Simulation summary

Cu2SSe (P3m1) by DFT-PBEsol → lattice constant a 3.807 Å, lattice constant c 16.84 Å, density 5.615 g/cm³, mean distance to the nearest neighbour 2.270 Å, shortest distance from S to its first shell of neighbours 2.115 Å, longest distance from S to its first shell of neighbours 2.296 Å
TaTiSi4 (Amm2) by DFT-PBEsol → lattice constant a 3.573 Å, lattice constant b 3.528 Å, lattice constant c 13.58 Å, density 6.619 g/cm³, mean distance to the nearest neighbour 2.503 Å
Cr11VDy (Imm2) by DFT-PBE → lattice constant a 4.757 Å, lattice constant b 8.688 Å, lattice constant c 8.329 Å
Ni7CoGe4Si4 (Pm), biaxially strained by +1% in the (010) plane by DFT-r2SCAN → lattice constant a 5.233 Å, lattice constant b 3.319 Å, lattice constant c 11.58 Å, density 7.202 g/cm³, mean distance to the nearest neighbour 2.294 Å, shortest distance from Si to its first shell of neighbours 2.247 Å
NiZrGe2Si2 (C2) by DFT-PBEsol → lattice constant a 5.045 Å, lattice constant b 8.207 Å, lattice constant c 5.070 Å, density 6.314 g/cm³, mean distance to the nearest neighbour 2.577 Å, β of the conventional cell 118.3 °
V10Ge3Si3 (P-62m) by DFT-r2SCAN → lattice constant a 7.165 Å, lattice constant c 4.849 Å, density 6.252 g/cm³, mean distance to the nearest neighbour 2.440 Å
GaNiNd3Se7 (P63) by DFT-PBE → lattice constant a 10.25 Å, lattice constant c 6.583 Å; vs expt.: a = 10.212, c = 6.407 Å (powder XRD)
In3AlN2Sb2 (Pmm2), -0.8% uniaxial strain along [010] by DFT-PBEsol → lattice constant a 3.299 Å, lattice constant b 4.255 Å, lattice constant c 12.47 Å, density 6.099 g/cm³, mean distance to the nearest neighbour 2.265 Å, shortest distance from Sb to its first shell of neighbours 2.696 Å
Al2CuAg (P4mm) by DFT-PBEsol → lattice constant a 2.800 Å, lattice constant c 7.577 Å, density 6.298 g/cm³, mean distance to the nearest neighbour 2.663 Å, shortest distance from Ag to its first shell of neighbours 2.752 Å, longest distance from Ag to its first shell of neighbours 2.808 Å
Ga3InO6 (R3), -1.5% strain applied along the [0001] axis by DFT-PBEsol → lattice constant a 5.154 Å, lattice constant c 13.49 Å, density 6.740 g/cm³, mean distance to the nearest neighbour 1.953 Å, shortest distance from O to its first shell of neighbours 1.927 Å, longest distance from O to its first shell of neighbours 2.265 Å
Cu4SiCO6 (C2), at p = 8 GPa by DFT-PBE → lattice constant a 5.689 Å, lattice constant b 10.37 Å, lattice constant c 5.471 Å, density 4.248 g/cm³, mean distance to the nearest neighbour 1.597 Å, shortest distance from C to its first shell of neighbours 1.275 Å
Ti3HfO8 (Cmmm), +0.75% strain applied along the [010] axis by DFT-PBEsol → lattice constant a 6.556 Å, lattice constant b 6.644 Å, lattice constant c 6.011 Å, density 5.709 g/cm³, mean distance to the nearest neighbour 1.959 Å, shortest distance from Ti to its first shell of neighbours 1.934 Å
Co6MgP4 (P-6m2), +2% strain applied along the [0001] axis by DFT-r2SCAN → lattice constant a 6.461 Å, lattice constant c 3.403 Å, density 6.773 g/cm³, mean distance to the nearest neighbour 2.243 Å, shortest distance from Mg to its first shell of neighbours 2.688 Å, longest distance from Mg to its first shell of neighbours 2.811 Å; vs expt.: unstrained Co6MgP4 (P-6m2): a = 6.609, c = 3.38 Å (diffraction)
Mn2AlO5 (Cmcm) by PBE+U → lattice constant a 3.835 Å, lattice constant b 9.646 Å, lattice constant c 9.428 Å
wurtzite aluminum arsenide (P63mc) by DFT-PBEsol → lattice constant a 4.007 Å, lattice constant c 6.586 Å, density 3.696 g/cm³, mean distance to the nearest neighbour 2.457 Å, shortest distance from Al to its first shell of neighbours 2.457 Å, longest distance from Al to its first shell of neighbours 2.466 Å; vs expt.: AlAs (phase not stated): density = 3760 kg/m³ (4 K)
B20 nickel monosilicide (P213) by DFT-PBE → lattice constant a 4.520 Å, density 6.244 g/cm³, mean distance to the nearest neighbour 2.367 Å, shortest distance from Si to its first shell of neighbours 2.367 Å, longest distance from Si to its first shell of neighbours 2.450 Å; vs expt.: NiSi (B31 (MnP type), Pnma): density = 5.86 g/cm³